According to r²SCAN+D4, 3R-molybdenum disulfide [R3m] has a minimum splitting between the top two valence bands near the VBM of 2.19 eV, a lowest hole effective mass in any crystal direction of 0.72 mₑ, a hole effective mass in the heaviest direction of 0.87 mₑ, a splitting between the top two valence bands at the VBM of 2.37 eV and an average in-plane m<sub>e</sub>* of 0.50 mₑ. Experiment gives MoS2 (2H, P63/mmc) a hole mass of 0.8 m_e (in the basal plane, 20 K, ARPES).